Simulation summary

Task: estimate the LDA result for cubic AlSrLi3Te4 (P-43m, cubic) (+2% biaxial strain in the (001) plane).
Answer: volume 31 Å³/atom

Task: estimate the PBE result for wurtzite BeTe.
Answer: bulk modulus 56 GPa
Measurements on BeTe (F-43m) find a bulk modulus of 66.8 GPa.

Task: estimate the PBEsol result for cubic TlLa3 (Pm-3m, cubic) (+1% biaxial strain in the (001) plane).
Answer: volume 31 Å³/atom
Experimentally, unstrained TlLa3 (Pm-3m) has a volume of 32.39 Å³/atom (diffraction).

Q: What does PBEsol give for reidite (ZrSiO4) (-2% biaxial strain in the (100) plane)?
A: The calculated band gap is 4.2 eV.
When unstrained ZrSiO4 (amorphous) is measured, the band gap is 6.0 eV.

Q: What does r²SCAN+rVV10 give for rhombohedral ZnCdO2 (R3m, rhombohedral)?
A: The volume is 14 Å³/atom.

Q: What does r²SCAN give for hexagonal ZrN (P6_3/mmc, hexagonal) (-2% uniaxial strain along [1-100]) (remark: doubtful)?
A: The mean Fermi velocity is 4.694 10⁵ m/s.

Task: estimate the PBE result for trigonal Mo2GeC (P3m1, trigonal).
Answer: volume 16 Å³/atom

Task: estimate the PBE result for CaGe2 (Cmmm).
Answer: formation energy -0.4 eV/atom

Task: estimate the PBE result for monoclinic Ni3PdGe2Si2 (Pm, monoclinic) (-3% uniaxial strain along [100]).
Answer: volume 14 Å³/atom

Task: estimate the PBE result for tetragonal In3NSb2 (I-4m2, tetragonal).
Answer: density 5.907 g/cm³, mean distance to the nearest neighbour 2.572 Å, lattice constant a 4.280 Å, lattice constant c 18.48 Å and mean distance from the N site to its 4 nearest neighbours 2.347 Å

Task: estimate the PET-MAD-S 1.6 (machine-learned potential) result for orthorhombic Mg5Cd3 (Pmm2, orthorhombic).
Answer: lowest optical phonon at the zone centre (negative if imaginary) 48.87 cm⁻¹

Q: What does revPBE give for trigonal ScLaO3 (P3m1, trigonal) (at 4 GPa)?
A: The mean electron effective mass is 1.03 m_e.

Q: What does PBE give for hexagonal Mo2Ti2C3Si (P6_3/mmc, hexagonal)?
A: The density of states within about 0.4 eV of the Fermi level is 0.454 states/eV per atom.

Q: What does PBEsol give for GaSb (Cmcm)?
A: The mean distance to the nearest neighbour is 2.800 Å, the lattice constant a is 5.644 Å, the lattice constant b is 6.104 Å, the lattice constant c is 15.78 Å and the mean distance from the Ga site to its 8 nearest neighbours is 2.984 Å.

Task: estimate the MS2 result for VW (Cmmm) (-4.5% biaxial strain in the (001) plane).
Answer: calculated band gap 0.0 eV

Q: What does PBE give for a free-standing 2D crystal of PbSe?
A: The mean electron effective mass is 0.12 m_e.

Task: estimate the PBEsol result for tetragonal Al2CuPtNi2 (P-4m2, tetragonal).
Answer: volume 15 Å³/atom

Q: What does MACE-MPA-0 (machine-learned potential) give for Ta4RhAl11 (C222)?
A: The volume is 15 Å³/atom.

Task: estimate the PET-OMat-S (machine-learned potential) result for trigonal Sn3Mg4SiAs8 (P3m1, trigonal).
Answer: elastic constant C44 14.40 GPa

Task: estimate the PBEsol result for orthorhombic VLiCs2S4 (Fddd, orthorhombic).
Answer: lattice constant a 5.805 Å, lattice constant b 13.63 Å, lattice constant c 24.03 Å, density 3.156 g/cm³, mean distance to the nearest neighbour 2.517 Å and shortest distance from Cs to its first shell of neighbours 3.510 Å
As measured, it has a = 5.832, b = 13.61, c = 24.177 Å (diffraction, on the paper's own axes).

Task: estimate the HSE06 result for cubic Sr3AsBi (Pm-3m, cubic) (at 1.5 GPa).
Answer: calculated band gap 0.3 eV

Q: What does Stillinger-Weber (force field) give for trigonal ZnCd2S2Se (P3m1, trigonal)?
A: The elastic constant C44 is 35.43 GPa, the Poisson's ratio (Hill average) is 0.262, the longitudinal speed of sound in a polycrystal is 4.838 km/s, the transverse speed of sound in a polycrystal is 2.749 km/s and the elastic Debye temperature is 315.4 K.

Q: What does PBE+D3(BJ) give for a free-standing 2D crystal of Bi3Sb3SeS2Te6 (+1.6% biaxial strain in its plane) (remark: doubtful)?
A: The ionization energy is 5.2 eV.

Q: What does rVV10 give for orthorhombic Ru2Cl3Br3 (Amm2, orthorhombic) (+1.6% biaxial strain in the (001) plane)?
A: The calculated band gap is 0.0 eV.